Simulation summary

r2SCAN predicts that Pb3Cd3S2Se4 in P4mm (ε_biax = -0.8% in the (110) plane) has an energy relative to the unstrained cell of 1.625 meV/atom and a mean in-plane stress, positive in tension of -1.139 GPa.
PBEsol gives SiO2 in I41/amd (+4.5% biaxial strain in the (100) plane, other dimensions held) (remark: without LO-TO splitting) a highest zone-center phonon frequency of 892 cm⁻¹. Experimentally, unstrained SiO2 (P42/mnm) has a highest zone-centre phonon of 966.2 cm⁻¹ (Raman).
PBE+D3(BJ) gives GaVS2Se2 in P-4m2 (ε_biax = -4.5% in the (001) plane) a strain normal to the (001) plane of 2.858 %.
PET-OMAD-S (machine-learned potential) predicts that tetragonal platinum(II) sulfide (remark: without LO-TO splitting) has a highest zone-center phonon frequency of 461 cm⁻¹.
PBE+D3(BJ) predicts that α-magnesium chloride has a theoretical smallest direct gap of 5.587 eV. In the lab, it shows a band gap of 9.2 eV.
HSE06@PBE gives an atomically thin sheet of SnSSe (uniaxially strained by +2.4% along a shortest lattice vector, transverse dimensions unchanged) a theoretical band gap of 1.60 eV.
PBE predicts that VOS in Cmmm (at 8 GPa) (remark: doubtful) has a largest spin moment on one atom of 1.236 μB.
PBE gives Sr2TiNbO6 in P4/mmm a density of states within about 0.2 eV of the Fermi level of 0.193 states/eV per atom.